Calculated properties

According to r2SCAN+rVV10, Sr3Cu2O4I2 (I4/mmm) has an enthalpy of formation of -2.00 eV atom⁻¹.
At the r2SCAN+rVV10 level, a configurationally random alloy of Zn0.943Pb0.057Te (F-43m) shows an enthalpy of formation of -0.49 eV atom⁻¹.
At the r²SCAN level, a configurationally random alloy of Nb0.5Mn0.5NiP (Pnma) shows an enthalpy of formation of -0.76 eV atom⁻¹.
As measured, Sr2NiMoO6 (I4/m) has a formation enthalpy of -2418 kJ/mol (powder, 298.15 K, drop solution calorimetry). According to r2SCAN+U, tetragonal strontium nickel molybdate has an enthalpy of formation of -2.50 eV atom⁻¹.
At the r²SCAN level, LuNiO3 (lutetium nickelate) (Imma) shows an enthalpy of formation of -2.42 eV atom⁻¹.
Experimentally, BaO2 (I4/mmm) has a formation enthalpy of -629.7 kJ/mol (298 K). At the r²SCAN level, tetragonal BaO2 (I4/mmm) shows an enthalpy of formation of -2.09 eV atom⁻¹.
At the r2SCAN+rVV10 level, Ba4RhAu (C2/c) shows an enthalpy of formation of -0.36 eV atom⁻¹.
According to r2SCAN+rVV10, BaSrZn (P4/nmm) has an enthalpy of formation of -0.13 eV atom⁻¹.
At the r²SCAN level, Co2NiIrAl4 (R-3m) shows an enthalpy of formation of -0.71 eV atom⁻¹.
At the r²SCAN level, a configurationally random alloy of Y1.5Lu0.5O3 (Ia-3) shows an enthalpy of formation of -3.87 eV atom⁻¹.
At the r2SCAN+U+rVV10 level, Pb2Mn3O8 (C2/m) shows an enthalpy of formation of -1.72 eV atom⁻¹.
At the r2SCAN+U level, ZnMo2O4 (Fd-3m) shows an enthalpy of formation of -1.88 eV atom⁻¹.